Crystal, Symmetry, Functional, Result, experimental value
trigonal GaHg₂Ag₃O₂, "P3̄m1, no. 164", anisotropic Eliashberg theory in PBEsol, superconducting temperature by anisotropic Eliashberg theory 0.0 K, -
NaIrO3, Pm-3m, r2SCAN, largest atomic moment 0.76 μB; magnetisation 0.38 T; size of the spin polarisation at Fermi level 4 %; lead of parallel spins over the best other order 60 meV per magnetic atom, -
monoclinic stannous sulfate, "C2/c, no. 15", r2SCAN+rVV10, density 4.50 g/cm³; cohesive energy 4.49 eV/atom, SnSO4 (Pnma): density = 4.185 g/cm³ (calculated from X-ray cell)
cubic SnGa₄TeSe₃, "Pa3̄, no. 205", r2SCAN+rVV10, formation energy -0.5 eV per atom, -
LiMgPdIn, F-43m, r2SCAN, phonon-limited resistivity at 300 K along the best direction in r2SCAN 5.59 μΩ cm; ratio of the highest to the lowest resistivity by direction in r2SCAN 1; phonon-limited resistivity at 77 K by Ziman's formula in r2SCAN 0.94 μΩ cm; rise of the phonon-limited resistivity with temperature at 300 K in r2SCAN 0.366 % per K; Drude lifetime of the electrons at 300 K in r2SCAN 15.0 fs; plasma energy in r2SCAN 7.65 eV, -
hexagonal CuLu₃SiS₇, "P6₃, no. 173", r2SCAN, volume 19 Å³ per atom, -
tetragonal Zn₃Ru, "I4/mmm, no. 139", r2SCAN, largest atomic moment 0.72 μB; magnetisation 0.00 T; size of the spin polarisation at Fermi level 0.0 %; lead of parallel spins over the best other order -10 meV per magnetic atom, -
rhombohedral lithium metavanadate, "R3c, no. 161", r2SCAN+rVV10, theoretical band gap 2.7 eV, "LiVO3 (C2/c): band gap = 3.1 eV (powder, 295 K, diffuse reflectance)"
monoclinic CuBaSi₂P₃, "P2₁/m, no. 11", "r2SCAN+rVV10, averaged at 300 K", mean hole mass 0.60 mₑ, -
B2 AgMg, -, PBE, magnetic moment 0.0 μB per atom, -
TiMoB4, Immm, r2SCAN, theoretical band gap 0.0 eV, -
cubic TiBeCs₂O₄, "F4̄3m, no. 216", r2SCAN, theoretical band gap 4.9 eV, -
orthorhombic cesium germanium iodide, "Pmn2₁, no. 31", r2SCAN with spin-orbit coupling, overall share of the conduction edge's spins on one axis in r2SCAN 87 %; valley splitting of the valence edge in r2SCAN 0.000 meV, -
AuCu3-type Sn₃Th, "Pm3̄m, no. 221", r2SCAN+rVV10, density 9.28 g/cm³; energy above competing phases -7 meV/atom; cohesive energy 4.66 eV/atom; states at Fermi level 0.68 per eV per atom, "density = 9.3 g/cm³ (L12, 298 K, X-ray powder diffraction)"
tetragonal Ni₂CaP₂, "I4/mmm, no. 139", r2SCAN, resistivity at 300 K of a square wire 8 nm wide in r2SCAN 20.4 μΩ cm; product of density and phonon-limited resistivity at 300 K 72.9 μΩ cm g/cm³, -
CaPb2TeO6, P21/c, DD-r2SCANH with spin-orbit coupling, theoretical band gap 4.4 eV, -